compound  space group  system  theory  remark  result  experiment
MgScAlO₄ (magnesium scandium aluminum oxide)  No. 160  (0001) in-plane biaxial strain of +1%  DFT (PBEsol)  -  energy relative to the unstrained structure 2.020 meV atom⁻¹; average of the two in-plane principal stresses (tension taken as positive) 2.931 GPa  -
Bi₃SbTe₆  No. 160  -  PBE+D3(BJ)  -  lattice parameter a 4.359 Å; lattice constant c 60.32 Å; theoretical density 7.601 g/cm^3; mean nearest-neighbour distance 3.083 Å  -
HfSnO₄ (hafnium tin oxide)  No. 11  constrained to the HfTiO₄ lattice  DFT (LDA)  -  harmonic mean of the directional hole effective masses 1.843 m_e  -
MoWS₂Se₂  No. 156  ε_biax = -3.6% in the (0001) plane, all other strains zero  PBE+D3(BJ)  doubtful: the gap is so narrow that the bands may be inverted  electron band mass 0.56 m_e  -
HfMoSe₄ (hafnium molybdenum selenide)  No. 115  -  DFT (PBE)  -  theoretical density 7.349 g/cm^3; mean nearest-neighbour distance 2.683 Å; lattice parameter a 4.537 Å; lattice constant c 6.481 Å; average of the 4 shortest interatomic distances from the Mo site 2.658 Å  -
ordered SnS₀.₅Te₁.₅  No. 156  constrained to the Mo₂STe₃ lattice  DFT (PBE)  -  electronic DOS in a window of about ±0.2 eV centered on the Fermi energy 0.627 states/eV per atom  -
MnNi2Si  Fm-3m  -  DFT (PBEsol)  -  theoretical density 7.497 g/cm^3; mean nearest-neighbour distance 2.434 Å; lattice parameter a 5.621 Å; average of the 8 shortest interatomic distances from the Mn site 2.434 Å  -
Fe₃RhN (iron rhodium nitride)  No. 221  ε_biax = +1.6% in the (111) plane, all other strains zero  DFT (r2SCAN)  -  electronic DOS in a window of about ±0.2 eV centered on the Fermi energy 0.666 states/eV per atom; spin polarisation of the electronic states near the Fermi level -80.92 %; largest on-site spin moment 2.969 Bohr magnetons  -
Pb₂ZrSnO₆ (lead zirconium tin oxide)  No. 123  -  DFT (PBE)  -  calculated min. direct gap 2.385 eV  -
Ag₅PS₄Cl₂  No. 38  ε_biax = +1.6% in the (010) plane, all other strains zero  DFT (PBE)  -  frequency of the lowest Γ-point optical mode (negative values denote imaginary frequencies) 18.84 cm⁻¹; mean high-frequency relative permittivity 6.096; directionally averaged long-wavelength refractive index 2.469  -
hexagonal close-packed Sr  -  -  DFT (PBE)  doubtful  avg. Fermi velocity v_F 2.649 10⁵ m/s  -
TiCo2Ag  P4/mmm  -  MACE-MPA-0 (machine-learned potential)  -  average volume per atom 13 Å³ per atom  -
Si  No. 194  -  PW91  -  electronic DOS in a window of about ±0.2 eV centered on the Fermi energy 0.430 states/eV per atom  -
Ti₃SiSe₈  No. 12  -  SevenNet-0 (machine-learned potential)  -  average volume per atom 22 Å³ per atom  -
VOCl  -  2D sheet  HSEsol  -  magnetic moment per atom 0.7 μB/atom  -
RbNaHI  P4mm  -  DFT (PBE)  doubtful  harmonic mean of the directional hole effective masses 2.047 m_e  -
intermetallic VMn₂Tl  No. 225  -  BLYP  doubtful  formation energy 0.4 eV per atom  -
WNbCSi  No. 123  -  DFT (PBE)  -  formation energy 0.4 eV per atom  -
GaSbSTe₂  No. 160  -  DFT (PBEsol)  -  theoretical density 6.360 g/cm^3; mean nearest-neighbour distance 2.782 Å; lattice parameter a 3.792 Å; lattice constant c 30.11 Å; average of the 6 shortest interatomic distances from the Ga site 2.740 Å  -
BiNbSi₂ (bismuth niobium silicide)  No. 186  -  WC  -  electronic DOS in a window of about ±0.2 eV centered on the Fermi energy 0.480 states/eV per atom  -
Ba₂SnTiO₆ (barium tin titanium oxide)  No. 225  at 3 GPa  MACE-MPA-0 (machine-learned potential)  -  incompressibility 161 GPa  -
HfSiO₄  No. 123  -  DFT (PBEsol)  -  average volume per atom 9 Å³ per atom  HfSiO4 (I41/amd): volume = 10.73 Å³/atom (diffraction)
Ba₂ZrTiO₆ (barium zirconium titanium oxide)  No. 38  -  LDA+U  -  electron band mass 0.68 m_e  -
ordered Si₀.₅Ge₀.₅  No. 166  ε_biax = +1.5% in the (0001) plane, all other strains zero  optB88-vdW  -  energy relative to the unstrained structure 5.573 meV atom⁻¹; average of the two in-plane principal stresses (tension taken as positive) 2.595 GPa  -
Mg₂GeO₂Se₂  No. 8  -  vdW-DF-C09  -  electron band mass 0.27 m_e  -
intermetallic MnFePd₆  No. 123  constrained to the MnFeNi₆ lattice  DFT (PBEsol)  -  magnetic moment per atom 1.0 μB/atom  -
intermetallic HfTa₂Fe  No. 123  -  DFT (LDA)  -  average volume per atom 16 Å³ per atom  -
WN (tungsten nitride)  No. 186  -  RPBE  -  formation energy 0.1 eV per atom  WN (phase not stated): formation enthalpy = -24 kJ/mol
intermetallic LaReZn₂  No. 123  -  DFT (PBE)  doubtful  electronic DOS in a window of about ±0.2 eV centered on the Fermi energy 0.545 states/eV per atom  -
YAg  Cmcm  on the lattice of CaAg  DFT (PBEsol)  -  electronic DOS in a window of about ±0.2 eV centered on the Fermi energy 1.058 states/eV per atom; avg. Fermi velocity v_F 3.113 10⁵ m/s  -
Li₃TlTe₃ (lithium thallium telluride)  No. 221  -  DFT (PBE)  without LO-TO splitting  highest-frequency Γ mode without LO–TO splitting 172 cm⁻¹  -
Mg3Al  Pm-3m  -  DFT (PBE)  -  c44 26.26 GPa; intraband plasma frequency ω_p (isotropic average) 8.044 eV; (ρλ)_avg over directions 8.623 10⁻¹⁶ Ω m²; Poisson's ratio (Voigt–Reuss–Hill average) 0.277; polycrystalline P-wave velocity 6.197 km s⁻¹; transverse acoustic velocity v_T in polycrystalline form 3.441 km s⁻¹  -